Computed values

* (001) manganese telluride surface [Pm-3m, cubic]: r2SCAN meta-GGA (remark: perhaps lowered by a distortion) γ_surf 0.4 J/m²
* iridium monoboride [P-6m2, hexagonal]: r2SCAN meta-GGA volume 11 Å³ per atom
* Ag5Zn3Al3 [R3m, rhombohedral], start: r²SCAN: G0W0 from r2SCAN G0W0 quasiparticle lifetime of electrons 2 eV above the Fermi level 16.1 fs, G0W0 electron inelastic mean free path at 2 eV 15.5 nm, inelastic lifetime τ of 2 eV holes in the G0W0 approximation 13.1 fs, hot-hole inelastic mean free path λ_h at 2 eV from one-shot GW 12.8 nm, G0W0 electron inelastic mean free path at 5 eV 3.9 nm
* Pd3TeO6 [C2/m, monoclinic]: r2SCAN meta-GGA calculated density 7.11 g/cm^3, E_compound − E_competing phases 25 meV per atom, cohesive energy of the solid 3.86 eV/atom
* Lu2MoO6 [P2/c, monoclinic], temperature: 300: Boltzmann equation in r2SCAN+U average lattice thermal conductivity at room temperature (r2SCAN+U) 4.37 W/(m K), r2SCAN+U BTE phonon thermal conductivity κ_ph in the direction of poorest heat conduction at room temperature 3.68 W/(m K), κ_lat anisotropy ratio (max/min) at room temperature from BTE calculations using r2SCAN with a Hubbard U correction 1.42, mean relative phonon linewidth at room temperature (r2SCAN+U) 2.2 %, wave-like tunneling fraction of the lattice thermal conductivity at room temperature from the Boltzmann transport equation with r2SCAN+U 11.47 %
* Hg3As4O8 [P21/c]: r2SCAN+rVV10 calculated density 6.73 g/cm^3, E_compound − E_competing phases 76 meV per atom, cohesive energy of the solid 3.47 eV/atom
* Nd3Sc2Ge3 [P6_3/mcm, hexagonal]: DFT (PBEsol) volume 24 Å³ per atom
* (010) SrNb2O4 surface [Pbcm, orthorhombic]: r2SCAN meta-GGA IP 2.4 eV
* rock-salt cesium hydride: r2SCAN+rVV10 volume 31 Å³ per atom [expt.: volume = 32.40 Å³/atom (diffraction)]
* ilmenite-type potassium metaantimonate, temperature: 300: Boltzmann equation in r2SCAN lattice thermal conductivity (κ_xx + κ_yy + κ_zz)/3 at room temperature (r2SCAN, BTE) 6.37 W/(m K), κ_lat along the lowest-conductivity axis (T = 300 K, r²SCAN) 2.75 W/(m K), κ_L,max/κ_L,min (r2SCAN, 300 K) 3, mean fractional phonon linewidth ⟨Γ/ω⟩ at room temperature from r²SCAN 1.7 %, proportion of κ_L due to wave-like phonon tunnelling at room temperature (Boltzmann equation, r2SCAN) 3.31 %
* CuSF [P-1, triclinic]: r2SCAN, for the best-conducting or the mean polarisation (remark: above a zero of ε1 at 2.42 eV that is too damped to count) lowest plasmon energy ħω_p (highest-conductivity or averaged polarization) 16.00 eV
* Rh3IrO6 [R3]: r2SCAN meta-GGA volume 11 Å³ per atom
* InTaS2 [P-6m2]: r2SCAN meta-GGA heat of formation -1.0 eV/atom
* HfTiB4 [P6/mmm], spin-orbit: if heavy: the Boltzmann equation for a metal (r2SCAN, scaled by Ziman's formula, with PBEsol's spin-orbit correction) r2SCAN Ziman electron-phonon resistivity at 77 K, SOC-corrected where applicable 0.32 μΩ·cm
* AgCuB2Se4 [P222_1, orthorhombic]: AMSET without the carriers' screening of phonons (r2SCAN's bands fitted to HSE06's, with spin-orbit coupling) polar optical phonon (POP) fraction of intrinsic electron scattering at 900 K 88 %, thermoelectric power factor (PF) anisotropy ratio, best/worst axis, with electron doping optimised for the best axis (AMSET, T = 900 K) 3.0, (S²σ)_max along the best-performing axis (n-type, T = 900 K, AMSET) 11.8 μW/(cm K²), electrical conductivity at an electron concentration of 10¹⁹ cm⁻³ and 900 K (AMSET) 38 S/cm, electron mobility at n = 10¹⁹ cm⁻³ and 900 K (AMSET) 24 cm² V⁻¹ s⁻¹
* KBaSb [P6_3/mmc, hexagonal]: r2SCAN+rVV10 heat of formation -1.0 eV/atom
* LiTiMoO4 [P4_122, tetragonal]: r2SCAN+U bulk modulus B 109 GPa
* Sb2TeSe2 [R3m, rhombohedral]: HSE06 hybrid DFT calculated E_gap 0.8 eV
* Ti3BeB5 [Cmcm, orthorhombic]: r2SCAN meta-GGA bulk modulus B 234 GPa
* (001) Ca4YO5 surface [I4/m, tetragonal]: r2SCAN meta-GGA workfunction 3.2 eV
* lutetium oxyhydride [F-43m, cubic], temperature: 300: HSE06 hybrid DFT lattice thermal conductivity (LTC) along the highest-LTC direction, HSE06-BTE, 300 K 31.35 W/(m K), average lattice thermal conductivity without isotope scattering at room temperature from the Boltzmann transport equation using HSE06 31.38 W/(m K), four-phonon scattering rate normalized to the total rate for heat-carrying phonons at room temperature (BTE at the HSE06 level) 8.1 %, HSE06 BTE mean free path Λ_50 at 50% thermal conductivity accumulation at room temperature 85.3 nm, a-axis lattice thermal conductivity at room temperature (BTE, HSE06) 31.35 W/(m K), κ_L along b at room temperature (BTE, HSE06) 31.35 W/(m K)
* (101) Fe5RuBe4Si6 surface [I4/mmm, tetragonal], no spin: r2SCAN meta-GGA workfunction 4.7 eV
* IrGaSi [Aea2, orthorhombic]: r2SCAN meta-GGA calculated density 10.70 g/cm^3, E_compound − E_competing phases -2 meV per atom, cohesive energy of the solid 5.46 eV/atom
* (213) ZnAlNOF6 surface [Imma, orthorhombic]: r2SCAN+rVV10 (remark: perhaps lowered by a distortion) γ_surf 0.5 J/m²